Hf3ZnO (Cmcm, no. 63) by r2SCAN+D3(BJ)-ATM → volume per atom 16.1 Å3/atom
Hf2ZrNi3PdAs4 (Cm, no. 8) by r2SCAN meta-GGA → electron effective mass m* 0.62 m_0
V3Ag2 (I4/mmm, no. 139), (110) face, 8.5 Å thick film by r2SCAN+SOC (remark: doubtful: it includes the strain energy of another functional's geometry) → surface formation energy 1.82 J m⁻²
Ti3In2, (10-11) thin film, ~8 Å thick ({411} of the parent cubic lattice), outermost In replaced by Tl by HSE06 hybrid DFT (remark: doubtful) → E_vac − EF 4.15 eV
tantalum monoboride (TaB) (Cmcm, no. 63) by r2SCAN meta-GGA → lattice parameter a 3.278 Å, lattice parameter b 8.685 Å, c-axis lattice parameter 3.155 Å [experimental value: a = 3.276, b = 8.669, c = 3.157 Å (diffraction, on the paper's own axes)]
Sr2PtAl (R3m, no. 160), (11-20) face, 8.7 Å thick film by MS-B86bl → calculated band gap Eg 0.00 eV
Ca2CdAsBi (Cmc2_1, no. 36) by r2SCAN meta-GGA → reciprocal of the direction-averaged inverse hole effective mass 0.303 m_0
Cs2LiCrBr6 (P-3m1, no. 164) by DFT (PBEsol) → volume per atom 30.5 Å3/atom
CdZn2Se3 (P21/m), sheet, 1 layer by rVV10 → ionization potential (IP) 6.04 eV
Ti4Ru3Cu (Pmmm, no. 47), Ta dopant on a Ti site (next to 4 Cu and 4 Ru), substitution level 1/16 by r2SCAN meta-GGA → energy of substitution 0.51 eV
ZrTiFe2H2 (C2/m, no. 12) by DFT (PBEsol) → DOS within ~0.4 eV of EF 0.665 states/eV per atom, Hill shear modulus 70.65 GPa, E_Hill 187.9 GPa, highest zone-center phonon frequency of the computed cell 1276 cm^-1, ΔH_mix relative to TiFeH (Pmma) and ZrFeH (Pmma) 31.00 meV atom⁻¹, Poisson's ratio (Voigt–Reuss–Hill average) 0.330
MAX-phase Mo2GaC, Bi dopant on a Mo site, substitution level 1/16 by r2SCAN+SOC → DOS within ~0.4 eV of EF 0.574 states/eV per atom
Pd5Te (C2/m, no. 12), (010) face, 11.9 Å thick film by DFT (PBEsol) → E_vac − EF 4.63 eV
Al4N2PSb (Cm, no. 8) by DFT-LDA (remark: doubtful: the cells may differ in a second way, such as a distortion that only some of them made, so their differences needn't come from the stated change) → DOS within ~0.4 eV of EF 0.179 states/eV per atom
ScAl2N3 (P3m1, no. 156), neutral Sc vacancy (site 2 of 2), 48-atom supercell, elemental reference states by r2SCAN meta-GGA → ΔEf 9.45 eV
MnPdTe2 (R3m), sheet, 2 layers by rVV10 → net magnetic moment μ 0.89 μB/atom